Formula & Space group & Case & Method & Remark & Result & expt. \\
\hline
tetragonal AgScSiSe$_4$ & I$\bar{4}$ & - & WC & - & hole effective mass (harmonic mean over directions) 2.070 m₀ & - \\
Tl2LiAgThO4 & Cm & - & MACE-MPA-0 (machine-learned potential) & - & incompressibility 22 GPa & - \\
SrBiO3 & R3 & - & N12 & - & E$_f$ -1.80 eV per atom & - \\
tetragonal InAl$_2$BN$_4$ & P$\bar{4}$2m & +3.6% [001] uniaxial strain, lateral dimensions fixed & DD-PBE0 & - & theoretical lowest direct bandgap 3.285 eV & - \\
monoclinic Al$_5$Sb$_3$As$_2$ & Cm & (001) biaxial strain, ε = +2.25% & MS2 & - & theoretical electronic band gap 1.37 eV & - \\
hexagonal Mg$_7$In & P$\bar{6}$m2 & - & SCAN & - & volume per atom 22.2 Å3/atom & - \\
Ba3Hf2O7 & I4/mmm & -1.5% biaxial strain in the (100) plane & HSE06 hybrid DFT & - & theoretical electronic band gap 5.12 eV & - \\
monoclinic magnesium metavanadate (MgV$_2$O$_6$) & C2/m & -3.6% [100] uniaxial strain, lateral dimensions fixed & r2SCAN meta-GGA & doubtful: a label or description may not fit the structure that was computed; without LO-TO splitting & top zone-centre optical mode 1019 cm-1 & unstrained MgV2O6 (C2/m): highest zone-centre phonon 925 cm⁻¹ (powder, Raman) \\
triclinic PbB$_2$ZrS$_3$O$_3$ & P1 & - & DFT (PBEsol) & - & direction-averaged optical dielectric constant 6.355; long-wavelength refractive index n$_∞$ averaged over polarisation directions 2.521 & - \\
CdV2O6 & Amm2 & - & DFT-LDA & doubtful: it includes the strain energy of another functional's geometry & E$_f$ -2.26 eV per atom & - \\
hcp Sc & P63/mmc & - & DFT (PBEsol) & - & volume per atom 23.6 Å3/atom & volume 25.00 Å³/atom (diffraction) \\
tetragonal LaZn$_2$P$_2$ & I4/mmm & using the LaCu$_2$P$_2$ cell parameters & HSE06 hybrid DFT & without LO-TO splitting & top zone-centre optical mode 315 cm-1 & - \\